## Sr₂YS₃(101̄0) surface in P3̄m1, #164, 10.5 Å thick layer
HISS results
density of states within about 0.2 eV of the Fermi level: 0.307 states/eV per atom

## MnFe₂Sn in R3̄m, #166, neutral tin antisite on the iron site (SnFe), 32-atom supercell
BEEF-vdW results
remark: doubtful
density of states within about 0.4 eV of the Fermi level: 0.818 states/eV per atom
spin polarisation near the Fermi level: -0.80 %
net spin moment of the cell: 1.954 μB
largest spin moment on one atom: 2.831 μB

## Y6BiSe5 in C2/m, (010) surface, 12.3 Å film
DFT-r2SCAN results
density of states within about 0.2 eV of the Fermi level: 0.428 states/eV per atom

## WTiO₄ in P2₁, #4, neutral oxygen-site vacancy (VO) (site 4 of 4), pure-element reservoirs, 24-atom supercell
DFT-HSE06 results
remark: doubtful: it includes the strain energy of another functional's geometry
defect formation energy: 4.83 eV

## SnSe in P2₁/m, #11, two-dimensional (2D) nanosheet, layer count 1
DFT-r2SCAN results
remark: doubtful: the cells may differ in a second way, such as a distortion that only some of them made, so their differences needn't come from the stated change
calculated band gap: 1.19 eV
measured: SnSe (alpha phase monolayer, staggered black-phosphorus type, Pnma): band gap 2.12 eV (monolayer, film, 4.2 K, scanning tunneling spectroscopy)

## CaFeCoC₂ in I4̄m2, #119
DFT (LDA) results
density of states within about 0.4 eV of the Fermi level: 0.419 states/eV per atom

## InTaOBr₄ in C2, #5
DFT-HSE06 results
calculated smallest direct gap: 1.909 eV
hole mass (harmonic mean over directions): 0.491 m_e

## CuPtF₆ in R3̄, #148, substitutional rhodium on the platinum site (RhPt), 1 out of 4
DFT-r2SCAN results
density of states within about 0.4 eV of the Fermi level: 0.350 states/eV per atom
spin polarisation near the Fermi level: -71.84 %
net spin moment of the cell: 5 μB
largest spin moment on one atom: 0.858 μB